Pd$_6$Te in R-3m, (11-20) surface, slab: large / RPBE / adsorption energy of O by RPBE: 1.517 eV
ZrIr in Cmcm / r2SCAN / shear modulus: 70 GPa / Young's modulus: 188 GPa
FeB in Cmcm, (010) surface, slab: large / r2SCAN / adsorption energy of N by r2SCAN: -0.34 eV / adsorption energy of O by r2SCAN: -0.40 eV / adsorption energy of N less that of O by r2SCAN: 0.061 eV
ordered CdTe$_{0.875}$Se$_{0.125}$ in F-43m, interstitial H (H$_{i}$) / r²SCAN+rVV10, against HSE06's band edges / defect's deepest level, from the nearer band edge: 0.29 eV / defect's donor level, below the conduction-band bottom: 0.29 eV / defect's acceptor level, above the valence-band top: 1.10 eV / formation energy of interstitial H⁺ at the valence-band top: 0.97 eV
LiPb3 in I4/mmm, (112) surface / r2SCAN / work function: 3.8 eV
In$_{31}$MoTe$_{16}$S$_{32}$ in Cm, pH: 7 / a Pourbaix diagram (r²SCAN+rVV10, with tabulated energies of ions and oxides) / driving force to decompose in water at pH 7 and 1.23 V: 4.69 eV per atom / share of its atoms other than O and H that dissolve or leave as gas at pH 7 and 1.23 V: 42 % / volume of the solids with oxygen that it turns into at pH 7 and 1.23 V, over its own: 0.7
BaSb$_2$B$_2$O$_7$ in R32 / r²SCAN+rVV10 / formation energy: -2.3 eV/atom
NaRu$_2$Ga$_2$C in P4/mmm / r2SCAN / elongation of the equilibrium shape: 1 / flatness of the equilibrium shape: 1.61 / share of the equilibrium shape on its main form of face: 30 % / mean surface energy of the equilibrium shape: 1.25 J/m² / formation energy of a 5 nm particle: 0.069 eV per atom / sphericity of the equilibrium shape: 0.91
AgZnGaTe3 in I-42d, (110) surface, against: TiO2 / r²SCAN+rVV10 / semilocal ionisation energy: 5.21 eV / semilocal electron affinity: 4.29 eV
alpha-AgSO$_4$ in C2/c / r²SCAN+rVV10 / volume: 13 Å³/atom
CdAs$_2$ in I4$_1$22 / HSE06 / volume: 25 Å³/atom
MgIn$_2$GeN$_4$ in Pc, (230) surface / r2SCAN (remark: may be polar) / surface energy: 1.7 J/m2